{"formula": "ordered Sc₀.₅Al₀.₅N", "sg": "No. 12", "case": "sulfur at the nitrogen position (next to 3 Al and 3 Sc), 1 in every 24 substituted", "xc": "PBE", "remark": "doubtful: it includes the strain energy of another functional's geometry", "ΔE_sub [eV]": 2.18}
{"formula": "InGaAl₂O₆", "sg": "No. 146", "case": "neutral oxygen vacancy defect (4-fold site), 40 atoms per supercell", "xc": "PBE", "average outward breathing displacement of the defect's nearest neighbours [Å]": -0.044, "greatest distance moved by any host atom [Å]": 0.517}
{"formula": "CaZrGa₂Pb₂ (0 1 0)", "sg": "No. 38", "case": "film 8.7 angstroms in thickness", "xc": "PBE", "specific surface energy [J/m²]": 0.63}
{"formula": "Ta₅AuS", "sg": "No. 216", "case": "neutral sulfur vacancy defect, supercell size: 28 atoms, reference: pure elements", "xc": "PET-OMat-S (machine-learned potential)", "E_form [eV]": 2.38}
{"formula": "ordered Ge₀.₂₅Si₀.₇₅", "sg": "No. 8", "case": "gallium at the silicon position (site 6 of 9), 1 in every 18 substituted", "xc": "PBE", "remark": "doubtful: it includes the strain energy of another functional's geometry", "ΔE_sub [eV]": 0.43}
{"formula": "W2SSe3", "sg": "P2/m", "case": "sheet, 2 layers", "xc": "GLLB-SC", "theoretical minimum direct energy gap [eV]": 1.970}
{"formula": "TaAg3", "sg": "Pm-3m", "case": "(111) surface, 9.6 Å film", "xc": "WC", "density of electronic states g(E) within roughly 0.2 eV on either side of the Fermi level [states/eV per atom]": 1.568}
{"formula": "rock-salt InTe (0 0 1)", "case": "film 15.7 angstroms in thickness", "xc": "rVV10", "theoretical bandgap energy [eV]": 0.00, "expt.": "bulk InTe (tetragonal TlSe-type, I4/mcm): band gap 0.4 eV (77 K, scanning tunnelling spectroscopy)"}